We ran optB88-vdW on CsMnBr3 (space group #194) and found that its bulk modulus K is 18 GPa.
When C54 TiSi2 is calculated with LAK, the bulk modulus K is 155 GPa. Experiment gives it a bulk modulus of 148.9 GPa (single crystal, Hill average of Nakamura's measured elastic constants).
We ran r²SCAN, Reuss's bound at 300 K on o-Fe7C3 (space group #62) and found that its bulk modulus K is 227 GPa. Experimentally, Fe7C3 (phase not stated) has a bulk modulus of 186 GPa (300 K, ferromagnetic, from 0-7 GPa compression fit, powder X-ray diffraction).
When IrAs3 (space group Im-3) is calculated with revTPSS, the bulk modulus K is 140 GPa. When it is measured, the bulk modulus is 150 GPa (skutterudite).
We ran optB86b-vdW on orthorhombic BeSiN2 (space group Pna21) and found that its bulk modulus K is 225 GPa.
We ran RPA on ErVO4 (space group #141) (geometry: r2SCAN) and found that its bulk modulus K is 146 GPa. When ErVO4 (I41/amd) is measured, the bulk modulus is 136 GPa (from Brillouin-scattering elastic constants).
We ran DFT (r2SCAN) on chalcopyrite CuGaSe2 (space group I-42d) and found that its bulk modulus K is 70 GPa. In the lab, it shows a bulk modulus of 71 GPa (chalcopyrite).
We ran HSEsol on corundum-type Ti2O3 and found that its bulk modulus K is 211 GPa. In the lab, it shows a bulk modulus of 206 GPa (powder, synchrotron X-ray diffraction in a diamond anvil cell).